| formula | symmetry | system | method | remark | result | expt. |
|---|---|---|---|---|---|---|
| trigonal Al4N3P | P3m1, trigonal | - | PBE+D3(BJ) | doubtful: the cell may not be fully relaxed | ΔHf -0.64 eV/atom | - |
| hexagonal ScAuGa | P63mc, hexagonal | - | DFT (LDA) | - | calculated bandgap 0.00 eV | - |
| 3C-SiC | F-43m | - | PET-MAD-S 1.6 (machine-learned potential) | doubtful: it includes the strain energy of another functional's geometry | total-energy difference E − E_P-6m2 -521.6 meV atom⁻¹ | - |
| Ga2Al3P2As3 | Imm2 | - | hybrid DFT (HSE06) | - | calculated bandgap 2.10 eV | - |
| monoclinic ScSbTe3 | Cc, monoclinic | - | DFT-PBE | - | ΔHf -0.52 eV/atom | - |
| orthorhombic MgZn3O4 | Amm2, orthorhombic | +1% uniaxial strain along [100] | rigid-ion Morse (force field) | - | atomic volume 12.3 Å^3/atom | - |
| orthorhombic Si2GeO6 | C222, orthorhombic | +1% biaxial strain in the (001) plane | DFT-PBE | - | atomic volume 15.0 Å^3/atom | - |
| monoclinic PtRuNi2Si4 | Pm, monoclinic | - | DFT (r2SCAN) | - | density of states N(E) averaged over approximately EF ± 0.2 eV 0.310 states/eV per atom | - |
| orthorhombic Cu2Se (cuprous selenide) | Cmcm, orthorhombic | - | revPBE | doubtful: it includes the strain energy of another functional's geometry | ΔHf -0.02 eV/atom | Cu2Se (phase not stated): formation enthalpy = -59.4 kJ/mol (298 K) |
| orthorhombic Ti2HfCN2 | Imm2, orthorhombic | - | DFT-PBE | - | atomic volume 10.5 Å^3/atom | - |
| vacancy-ordered double perovskite cesium hexachlorostannate(IV) | - | +1.5% biaxial strain in the (001) plane, other dimensions held | DFT (r2SCAN) | - | calculated bandgap 3.23 eV | unstrained Cs2SnCl6 (Fm-3m): optical gap = 4.53 eV (powder, diffuse reflectance) |
| CuF2 | - | sheet, +2.4% biaxial strain in its plane | DFT-PBEsol | - | maximum local spin moment 0.000 μB | - |
| tetragonal tungsten silicide | - | -0.8% biaxial strain in the (001) plane | MACE-MPA-0 (machine-learned potential) | - | atomic volume 13.3 Å^3/atom | unstrained WSi2 (I4/mmm): volume = 13.48 Å³/atom (diffraction) |
| Pd | Fm-3m | -1% biaxial strain in the (110) plane | DFT-PBEsol | - | atomic volume 14.4 Å^3/atom | unstrained Pd (Fm-3m): volume = 14.75 Å³/atom (diffraction) |
| cubic LiW2O4 | Fd-3m, cubic | - | DFT-PBEsol | - | crystallographic density Dx 10.19 g/cc; mean nearest-neighbour (NN) spacing 1.869 Å; lattice parameter along the a axis 8.300 Å; ⟨d⟩ from the W site to its 6 NNs 2.083 Å | - |
| monoclinic SrAl6ZrO12 | C2, monoclinic | -3% biaxial strain in the (100) plane | SevenNet-l3i5+D3(BJ) (machine-learned potential) | - | energy difference ΔE with respect to the unstrained lattice 14.14 meV atom⁻¹; half-trace of the in-plane stress tensor (compression negative) -6.398 GPa | - |
| GeBiSbTe4 | - | atomically thin sheet | DFT (LDA) | doubtful | ionisation energy 5.44 eV | - |
| orthorhombic BeBrCl | Pbam, orthorhombic | -3% uniaxial strain along [001] | HSE06@PBE | - | calculated bandgap 6.86 eV | - |
| Na2LiAlH6 | Fm-3m | +2% uniaxial strain along [110], other dimensions held | DFT (r2SCAN) | - | me* 0.52 m_0 | - |
| cubic Rb2InScF6 | Fm-3m, cubic | - | DFT (r2SCAN) | doubtful: it includes the strain energy of another functional's geometry | ΔHf -3.27 eV/atom | - |
| hexagonal lanthanum(III) chloride | - | -2.4% biaxial strain in the (0001) plane | DFT-PBE | without LO-TO splitting | maximum zone-center phonon frequency (no LO-TO splitting) 249 cm-1 | unstrained LaCl3 (P63/m): highest zone-centre phonon = 217 cm⁻¹ (Raman scattering) |
| orthorhombic SnSiO4 | C2221, orthorhombic | +2.4% uniaxial strain along [100], other dimensions held | revPBE+D3(BJ) | - | calculated bandgap 3.13 eV | - |
| WP | P-6m2 | on the lattice of NbP | PET-OMat-S (machine-learned potential) | without LO-TO splitting | maximum zone-center phonon frequency (no LO-TO splitting) 333 cm-1 | - |
| rhombohedral In5As3Sb2 | R3m, rhombohedral | - | DFT (r2SCAN) | doubtful: it includes the strain energy of another functional's geometry | ΔHf -0.30 eV/atom | - |
| monoclinic Cd2Cr2MnO8 | Cm, monoclinic | - | DFT (r2SCAN) | - | maximum local spin moment 4.410 μB | - |
| InCl | - | sheet | revPBE | - | ionisation energy 5.25 eV | - |
| monoclinic SiO2 (silicon dioxide) | C2, monoclinic | at 5 GPa | PET-OMat-S+D3(BJ) (machine-learned potential) | - | atomic volume 15.3 Å^3/atom | SiO2 (P3221) at ambient pressure: volume = 12.56 Å³/atom (diffraction) |
| tetragonal lanthanum oxide chloride | - | - | DFT-PBE | - | static dielectric constant 17.8 | LaOCl (P4/nmm): static permittivity = 10.8 (nanostructure, along c) |
| orthorhombic Ga3PSb2 | Imm2, orthorhombic | -3.6% biaxial strain in the (010) plane | WC | - | energy difference ΔE with respect to the unstrained lattice 28.47 meV atom⁻¹; half-trace of the in-plane stress tensor (compression negative) -4.907 GPa | - |
| CaI2 (calcium diiodide) | - | atomically thin sheet, on the lattice of PbI2 | DFT-PBEsol | - | calculated bandgap 3.91 eV | - |
| rhombohedral InAl2GaO6 | R3, rhombohedral | +1% biaxial strain in the (0001) plane | DFT-PBE | - | atomic volume 10.1 Å^3/atom | - |
| orthorhombic MnFePtNi5 | Pmmm, orthorhombic | - | SevenNet-0 (machine-learned potential) | without LO-TO splitting | maximum zone-center phonon frequency (no LO-TO splitting) 265 cm-1 | - |